formula; space group; system; functional; V/N [A^3/atom]; observed
Nb3Rh; Pm-3n; -2% biaxial strain in the (111) plane; GGA-PBEsol; 16.4; unstrained Nb3Rh (Pm-3n): volume 16.73 Å³/atom (diffraction)
Ag2SnSeSTe; Cc; -; SevenNet-0+D3(BJ) (machine-learned potential); 28.0; -
ordered NiSn0.5Ge1.5; Pn-3m; -; GGA-PBEsol; 16.4; -
Hg4Se3Te; R3m; -; HSE; 30.9; -
InGa5P4As2; P3m1; -; PET-OMat-S (machine-learned potential); 22.7; -
ordered ScTe0.5Se0.5; P-6m2; -; SG4; 22.0; -
NbRh; P4/mmm; +0.8% biaxial strain in the (100) plane; GGA-PBEsol; 15.5; unstrained NbRh (P4/mmm): volume 15.38 Å³/atom (diffraction)
ordered Sn0.25Ge0.75; I-42d; -; GGA-PBEsol; 25.6; -